First-principles data

DFT (PBEsol) predicts that RbLi3I4 in Pm-3m, #221 has an orientationally averaged electronic relative permittivity εr,∞ of 3.663, a static refractive index n(0) averaged over directions of 1.914 and an extraordinary minus ordinary refractive index of 0.000. PET-OMAD-S (machine-learned potential) gives ZnSiN2 in P3m1, #156 a single-crystal elastic constant C44 of 74.24 GPa, a ν_VRH of 0.277, a longitudinal wave velocity of the polycrystalline aggregate of 8.007 km/s, a transverse sound velocity vt of the polycrystalline aggregate of 4.447 km/s and a θD^el of 674.2 K. Measurements on KMgF3 (Pm-3m) find a volume of 12.67 Å³/atom (diffraction). PBE+D4 predicts that perovskite KMgF3 in Pm-3m has a cell volume per atom of 13.4 Å³ per atom. As measured, BP (F-43m) has a hole mobility of 70 cm²/(V s) (300 K). As measured, BP (sphalerite, low-temperature, F-43m) has a hole mobility of 70 cm²/(V s) (298 K). As measured, BP (zincblende, F-43m) has an electron mobility of 120 cm²/(V s) and an electron mobility of 40 cm²/(V s) (300 K, approximate). PBEsol on HSE06 bands + spin-orbit coupling gives wurtzite BP (remark: doubtful) a spherically averaged electron mobility μn (300 K) of 3415 cm²/(V s), an in-plane (basal) electron mobility at 300 K of 2721 cm²/(V s), a μe along c at 300 K of 4803 cm²/(V s), a p-type carrier mobility at 300 K (orientational average) of 1946 cm²/(V s) and a μh,ab (300 K) of 2098 cm²/(V s). DFT (LDA) gives LaIn3 in Pm-3m, #221 a DOS near EF (about ±0.2 eV) of 0.497 states/eV per atom. When CaRu2P2 (I4/mmm) is measured, a = 4.046, c = 9.771 Å (ThCr2Si2 type). DFT (PBEsol) gives CaRu2P2 in I4/mmm, #139 a ρ of 6.452 g/cc, an average nearest-neighbor distance of 2.479 angstrom, a cell length a of 4.030 angstrom, a c lattice constant of 9.640 angstrom and an average distance from the Ru site to its 4 nearest neighbors of 2.319 angstrom. PET-OMAD-S (machine-learned potential) predicts that MoSiC2 in P-4m2, #115 (remark: without LO-TO splitting) has a highest phonon wavenumber at q = 0 (without LO–TO splitting) of 791 1/cm. vdW-DF gives CaMo2As2 in I4/mmm a calculated Eg of 0.00 eV. DFT (r2SCAN) gives ScInN2 in R-3m, #166 a hole eff. mass (directional harmonic avg.) of 0.424 mₑ. PBE+D3(BJ) gives cubic BAs in F-43m, #216 an electron effective mass of 0.29 mₑ. In the lab, KHF2 (I4/mcm) shows a formation enthalpy of -221.72 kcal/mol (α, 298 K). DFT (r2SCAN) gives alpha-KHF2 a formation enthalpy of -2.44 eV/atom. DFT (PBEsol) predicts that NbRuGe2 in I-4m2, #119 has a DOS near EF (about ±0.2 eV) of 0.747 states/eV per atom and a mean Fermi velocity ⟨vF⟩ of 4.018 10⁵ m/s. PET-OMAD-S (machine-learned potential) predicts that B2 NiGa in Pm-3m, #221 has a G_VRH of 28.45 GPa, a VRH-averaged elastic modulus E of 80.35 GPa, a single-crystal elastic constant C11 of 155.9 GPa, a single-crystal elastic constant C12 of 151.1 GPa, a single-crystal elastic constant C44 of 83.48 GPa and a ν_VRH of 0.412. PBE+U gives NaInO2 in R-3m, #166 a cell volume per atom of 16.0 Å³ per atom. DFT (PBEsol) gives hcp Li in P63/mmc (-3% uniaxial strain along [0001]) a resistivity–mean free path product in the basal plane of 9.943 10⁻¹⁶ Ω m² and a c-axis resistivity–mean free path product of 9.141 10⁻¹⁶ Ω m². DFT (PBE) gives Ir2CuAl in P3m1, #156 a cell volume per atom of 13.9 Å³ per atom.